First-principles data

CaFeO2Cl (C2/m), Ag substituting for Ca, 1 in 6 by B3LYP (remark: not the ground state) -> calculated width of the largest electronic gap close to EF 1.392 eV, calculated HOMO-LUMO gap 1.392 eV, total magnetization of the cell 29 Bohr magnetons, highest spin magnetic moment among all atomic sites 4.109 Bohr magnetons
In3GaS4 (Pm) by HSE06 -> calculated width of the largest electronic gap close to EF 2.696 eV, calculated HOMO-LUMO gap 2.696 eV
W3MoS6Se2 (P-6m2), neutral W vacancy (next to 6 S), 36-atom cell by GFN1-xTB (tight binding) (remark: doubtful: it relaxed to a cell whose proportions differ from the given one's by over 8%) -> calculated width of the largest electronic gap close to EF 0.408 eV, calculated HOMO-LUMO gap 0.408 eV
rhombohedral Ba₃O₄Zn (No. 167) by DD-RSH-CAM -> calculated width of the largest electronic gap close to EF 4.717 eV, calculated HOMO-LUMO gap 4.717 eV
monoclinic Ba₂BiNbO₆ (No. 15), point defect Ge_Bi, substitution level 1/4 by PBEsol -> calculated width of the largest electronic gap close to EF 1.954 eV, calculated HOMO-LUMO gap 0.000 eV [experiment: Ba2BiNbO6 (double perovskite, R-3): band gap 2.8 eV (film, 300 K, UV-vis-NIR absorption)]
rhombohedral AuGaS₂ (No. 166) by r2SCAN+rVV10 -> calculated width of the largest electronic gap close to EF 0.945 eV, calculated HOMO-LUMO gap 0.945 eV
triclinic IO₆Se₁₇Te₆ (No. 1) by PBEsol (remark: doubtful: the moment doesn't fit the electron count, so bands are partly filled on this k-mesh) -> calculated width of the largest electronic gap close to EF 0.558 eV, calculated HOMO-LUMO gap 0.000 eV
monoclinic Ag₅Ba₂BiS₆ (No. 12), point defect As_S (next to 3 Ag, 2 Ba and 1 Bi), x_As = 16.7% by r2SCAN -> calculated width of the largest electronic gap close to EF 0.963 eV, calculated HOMO-LUMO gap 0.000 eV
Sn3Ge3S2Te4 (Cm) by TASK -> calculated width of the largest electronic gap close to EF 0.270 eV, calculated HOMO-LUMO gap 0.270 eV
MgPb2SnTe4 (P2/m), neutral Mg vacancy, 32-atom cell by HSE06 -> calculated width of the largest electronic gap close to EF 0.492 eV, calculated HOMO-LUMO gap 0.000 eV
tetragonal As₂Ga₃Sb (No. 115), neutral point defect As_Sb, 24-atom supercell by HSEsol -> calculated width of the largest electronic gap close to EF 0.666 eV, calculated HOMO-LUMO gap 0.666 eV
Mg3HgS4 (Cmmm), neutral S-on-Hg antisite, 32-atom cell by SCAN0 -> calculated width of the largest electronic gap close to EF 1.926 eV, calculated HOMO-LUMO gap 1.926 eV
monoclinic Ca₆S₅ (No. 12), point defect Sb_S (site 3 of 3), substitution level 1/15 by MGGAC (remark: doubtful: the result may have an error that comes from the set-up or the analysis) -> calculated width of the largest electronic gap close to EF 0.406 eV
BeCu2SiS4 (I-42m), I substituting for S, 1 in 20 by HSE06 -> calculated width of the largest electronic gap close to EF 1.204 eV, calculated HOMO-LUMO gap 1.204 eV, total magnetization of the cell 1 Bohr magnetons, highest spin magnetic moment among all atomic sites 0.253 Bohr magnetons
tetragonal H₅MnRb₃ (No. 140) by DD-RSH-CAM (remark: not the ground state) -> calculated width of the largest electronic gap close to EF 5.252 eV, calculated HOMO-LUMO gap 5.252 eV, highest spin magnetic moment among all atomic sites 4.605 Bohr magnetons
triclinic ordered Sn₀.₃₇₅Ge₀.₆₂₅Se₀.₁₂₅Te₀.₈₇₅ (No. 1), point defect S_Te (site 2 of 7), substitution level 1/14 by evGW0@r2SCAN (remark: doubtful) -> calculated width of the largest electronic gap close to EF 0.210 eV, calculated HOMO-LUMO gap 0.210 eV